Computed values

GaAlSi2Se2 in P-3m1, No. 164 | HSE06 hybrid DFT | calculated smallest valence-to-conduction band separation at the same k-point: 1.56 eV
russellite Bi2WO6 | r2SCAN meta-GGA | mean atomic volume: 13.9 Å³ per atom; vs experiment: volume 13.53 Å³/atom (296 K, diffraction)
Cd3SeS2 in P-3m1 | r²SCAN+rVV10 | formation enthalpy: -0.71 eV/atom
LiRhCuSb in P4/nmm, No. 129 | DFT (PBEsol) | crystallographic density D_x: 8.52 g/cm^3 | DOS(E_F): 0.41 per eV per atom
Ca7Si16O39 in P-3 | r2SCAN meta-GGA | G-modulus: 26 GPa | Young's modulus E: 63 GPa
Cs2CdGeTe4 in I-42m | r²SCAN+rVV10 | formation enthalpy: -0.76 eV/atom
Li3Zr3TiNi4In3Pb in R3m, No. 160, temperature: 300 | r2SCAN meta-GGA | κ_L,c(300 K) from DFT (r2SCAN) + phonon BTE: 4.54 W m⁻¹ K⁻¹
Bi4WMoO12 in P2_1, No. 4 | r2SCAN meta-GGA | formation enthalpy: -1.79 eV/atom